Computed values

| Compound | Space group | Case | Method | Remark | Result | lab value |
|---|---|---|---|---|---|---|
| titanium orthosilicate | F$\bar{4}$3m, cubic | - | r2SCAN+D3(BJ)-ATM | doubtful | directionally averaged hole effective mass (harmonic mean) 1.653 m₀ | - |
| NaMgAs | P4/nmm | -1% uniaxial strain along [100] | GGA-PBEsol | doubtful | direction-averaged optical dielectric constant 8.223; zero-frequency electronic refractive index (directional average) 2.868 | - |
| niobium monophosphide | I4$_1$md, tetragonal | - | HSE03 | - | computed bandgap energy 0.00 eV | band gap 0 eV (non-centrosymmetric tetragonal, metallic, no gap) |
| tetragonal barium iron arsenide | - | under biaxial strain of +1% in the (001) plane | GGA-PBEsol | - | computed bandgap energy 0.00 eV | unstrained BaFe2As2 (phase not stated): band gap 0 eV (a metal, no gap) |
| CoAl | R-3m | -1% biaxial strain in the (0001) plane | GGA-PBEsol | - | volume per atom 11.8 Å³ per atom | - |
| O6 Pb1 Sn2 Zr1 | Fm$\bar{3}$m, cubic | - | r²SCAN | - | computed min. direct gap 2.153 eV | - |
| MoReC2Te2 | P2/m | - | GGA-PBE | - | density of states N(E) averaged over approximately E$_F$ ± 0.2 eV 0.473 states/eV per atom; modulus of rigidity (Hill average) 67.51 GPa; VRH-averaged elastic modulus E 175.0 GPa | - |
| rock-salt erbium monoantimonide | - | - | PET-OMat-S (machine-learned potential) | without LO-TO splitting | highest-frequency Γ mode without LO–TO splitting 131 cm^-1 | - |
| Hf1 Se4 Ta1 | P2/m, monoclinic | shear strain of +2.25% between the [010] and [001] directions | GGA-PBE | - | density of states N(E) averaged over approximately E$_F$ ± 0.2 eV 0.347 states/eV per atom | - |
| RuCoAl2 | P4/mmm | -0.8% biaxial strain in the (001) plane | r²SCAN | - | out-of-plane strain normal to (001) 0.619 % | - |
| bcc aluminium | - | - | GGA-PBEsol | - | density 2.699 g/cm³; ⟨d$_{NN}$⟩ 2.783 angstrom; a-axis length 3.214 angstrom; shortest interatomic distance involving Al 2.783 angstrom | Al (fcc, Fm-3m): density 2690 kg/m³, or 2.69 g/cm³ |
| Na2 O2 Pt1 | Immm, orthorhombic | - | GGA-PBE | - | distance from O to its farthest first-shell neighbor 2.069 angstrom | - |
| copper gallium ditelluride | R3m, rhombohedral | same cell size and shape as CuAlTe$_2$ | GGA-PBEsol | - | density of states N(E) averaged over approximately E$_F$ ± 0.2 eV 0.182 states/eV per atom; mean Fermi speed 4.286 10⁵ m/s | - |
| Hf1 O8 Zr3 | P$\bar{4}$m2, tetragonal | under biaxial strain of +0.8% in the (001) plane | r²SCAN | doubtful | directionally averaged hole effective mass (harmonic mean) 1.473 m₀ | - |
| HfTiSi2 | Pmc21 | +1.5% biaxial strain in the (001) plane | LDA | - | distance from Hf to its farthest first-shell neighbor 2.882 angstrom; out-of-plane strain normal to (001) -1.256 % | - |
| L12 Au$_3$Cu | - | uniaxially strained by +2% along [001] | r²SCAN | - | volume per atom 16.2 Å³ per atom | unstrained Au3Cu (Pm-3m): volume 15.76 Å³/atom (diffraction) |
| Li1 Na1 S6 Ta2 | R32, rhombohedral | under an applied pressure of 10 GPa | GGA-PBEsol | - | volume per atom 17.9 Å³ per atom | - |
| lead(II) zirconate | P4mm, tetragonal | - | r²SCAN | - | volume per atom 14.6 Å³ per atom | PbZrO3 (Pbam): volume 14.27 Å³/atom (100 K, diffraction) |
| Ge1 Sn1 | Pmma, orthorhombic | uniaxially strained by -0.8% along [100] | LAK | doubtful | density of states N(E) averaged over approximately E$_F$ ± 0.2 eV 0.053 states/eV per atom | - |
| M'-yttrium orthotantalate | P2/c, monoclinic | under biaxial strain of +2% in the (010) plane | GGA-PBE | - | volume per atom 12.8 Å³ per atom | unstrained YTaO4 (P2/c): volume 12.25 Å³/atom (diffraction) |
| strontium titanium trioxide | Amm2, orthorhombic | uniaxial strain ∥ [001]: +3%, transverse dimensions constant | B3LYP | - | computed bandgap energy 4.07 eV | unstrained SrTiO3 (perovskite, Pm-3m): band gap 3.25 eV (indirect) |
| Bi1 Sn1 | Fm$\bar{3}$m, cubic | - | PBE+D3(BJ) | - | volume per atom 31.3 Å³ per atom | - |
| t-zirconium(IV) oxide | - | under biaxial strain of -3.6% in the (110) plane | HSE06@PBE | - | computed min. direct gap 5.825 eV | ZrO2 (tetragonal, P42/nmc): smallest direct gap 5.87 eV (film, nanostructure, 5 nm layers in Al2O3 nanolaminate, Al2O3 absorption subtracted, optical transmission and reflection) |
| Al1 Co2 Fe1 | Cmmm, orthorhombic | - | LDA | - | density of states N(E) averaged over approximately E$_F$ ± 0.4 eV 0.516 states/eV per atom; degree of spin polarisation around E$_F$ -9.71 %; maximum site-projected spin moment 2.848 μ_B | CoFe0.5Al0.5 (Pm-3m): ordered moment 2.68 μB (film, 10 nm, for Fe, 300 K, XMCD sum rules) |